Computed values

When Al2 O6 Sn1 Sr1 [P-3m1, #164] is calculated with r2SCAN+D3(BJ), the calculated Eg (direct) is 1.754 eV.
We ran r2SCAN50 on C24H20Si [P-42_1c, #114] (under biaxial strain of +0.5% in the (110) plane) and found that its calculated Eg (direct) is 7.664 eV.
When potassium ytterbium diselenide [P6_3/mmc, #194] is calculated with DFT-HSE06 (remark: 4f levels left out), the calculated Eg (direct) is 3.722 eV.
We ran PBE0 on Pt1 Se8 Sn2 Zr1 [P2/m, #10] and found that its calculated Eg (direct) is 1.635 eV.
When Ba3 Mg4 Sb6 Zn2 [P31m, #157] (-2.4% uniaxial strain parallel to [11-20]) is calculated with DFT-r2SCAN, the calculated Eg (direct) is 0.978 eV.
As measured, unstrained Sr3SiO (Pnma) has a band gap of 0.84 eV (powder, diffuse reflectance). We ran DFT-HSE06 on Sr3SiO [Pnma] (-2.4% biaxial strain in the (001) plane) and found that its calculated Eg (direct) is 0.738 eV.
When RbTlSc2S4 [P-6m2] is calculated with DFT-PBEsol, the calculated Eg (direct) is 1.989 eV.
We ran rVV10 on C4H4O2 [P-1, #2] (at 2 gigapascals) and found that its calculated Eg (direct) is 3.601 eV.
When Cd1 La1 P1 Se1 [R-3m, #166] is calculated with DFT-HSE06, the calculated Eg (direct) is 1.465 eV.
When SiO2 (P42/mnm) is measured, the optical gap is 8.75 eV (single crystal, 290 K, optical absorption threshold). When stishovite (silica) is calculated with DFT-HSE06, the calculated Eg (direct) is 7.771 eV and the E − E(Pa-3) is -402.6 meV/atom.
When C14H4Te12 [P-1, #2] is calculated with DFT (LDA), the calculated Eg (direct) is 0.459 eV.
We ran sX-LDA on Hg2 Rb1 Sc1 Te4 [I222, #23] and found that its calculated Eg (direct) is 1.943 eV and its hole effective mass mh* harmonically averaged over directions is 1.631 mₑ.
When SNF [P-421c] (at 1 GPa) is calculated with r2SCANh, the calculated Eg (direct) is 4.750 eV and the median of the optical transition energies is 9.925 eV.
We ran r2SCANh on bismuth antimonate [Cmc2_1, #36] and found that its calculated Eg (direct) is 4.161 eV.
We ran DFT-HSE06 on Sr2PdH4 [I4/mmm] and found that its calculated Eg (direct) is 1.895 eV.
When CSe2 [P42/mnm] is calculated with DD-r2SCANH, the calculated Eg (direct) is 4.489 eV.
We ran DFT-r2SCAN on Cd1 Mg2 Se4 Sn1 [C2/m, #12] (under biaxial strain of -0.75% in the (010) plane) and found that its calculated Eg (direct) is 1.874 eV.
We ran DFT-PBEsol on CZTS [I-4, #82] (remark: doubtful: the gap is so narrow that the bands may be crossed or inverted) and found that its calculated Eg (direct) is 0.143 eV.
We ran AK13 on Cs2 S1 Sr2 Te2 [C2/m, #12] and found that its calculated Eg (direct) is 4.639 eV.
We ran HSE12 on As3 N5 [C2/c, #15] (at 15 gigapascals) and found that its calculated Eg (direct) is 3.259 eV.
When Al6 C3 N2 [R-3m, #166] (+0.5% uniaxial strain parallel to [1-100]) is calculated with DFT-HSE06, the calculated Eg (direct) is 1.228 eV.
We ran DD-r2SCANH on C24H12B2N4S4 [P-1, #2] (at 2 gigapascals) (remark: doubtful: the k-mesh, or the interpolation on it, may be too coarse) and found that its calculated Eg (direct) is 1.280 eV.
We ran TPSSh on Mg3 Pb2 S4 Se2 Zn1 [P1, #1] (+1.5% (001) biaxial strain, out-of-plane dimension fixed) and found that its calculated Eg (direct) is 2.784 eV.
We ran DFT-HSE06 on PbBiSe2F [P4/nmm] and found that its calculated Eg (direct) is 1.183 eV and its median of the optical transition energies is 2.738 eV.
We ran DD-r2SCANH on Al1 As1 Cs1 H1 [P3m1, #156] (under biaxial strain of +0.8% in the (0001) plane) and found that its calculated Eg (direct) is 3.089 eV.
When Br14 C22 [C2/m, #12] is calculated with HSE06+D3, the calculated Eg (direct) is 2.916 eV.
We ran CAM-B3LYP on Br2 S2 Zr1 [C2/m, #12] and found that its calculated Eg (direct) is 5.336 eV.
We ran M06 on Al8 As1 Ga2 P4 Sb5 [C2, #5] (under biaxial strain of +2% in the (001) plane) and found that its calculated Eg (direct) is 1.770 eV.
We ran DFT-HSE06 on Ba2 H3 N3 Sr4 [C2/m, #12] (under biaxial strain of +1.5% in the (010) plane) and found that its calculated Eg (direct) is 2.603 eV, its E(ε) − E(0) is 2.225 meV/atom and its average in-plane stress (σxx + σyy)/2 (tensile > 0) is 1.124 GPa.
When Ga1 N3 Sc1 Y1 [Imm2, #44] (at 5 gigapascals) is calculated with DFT-r2SCAN, the calculated Eg (direct) is 1.993 eV.
When HgGaCl4 [P-1] is calculated with HSEsol, the calculated Eg (direct) is 3.754 eV.
When osmium tetroxide [I-42m, #121] (at 2 gigapascals) is calculated with ωB97X, the calculated Eg (direct) is 9.614 eV.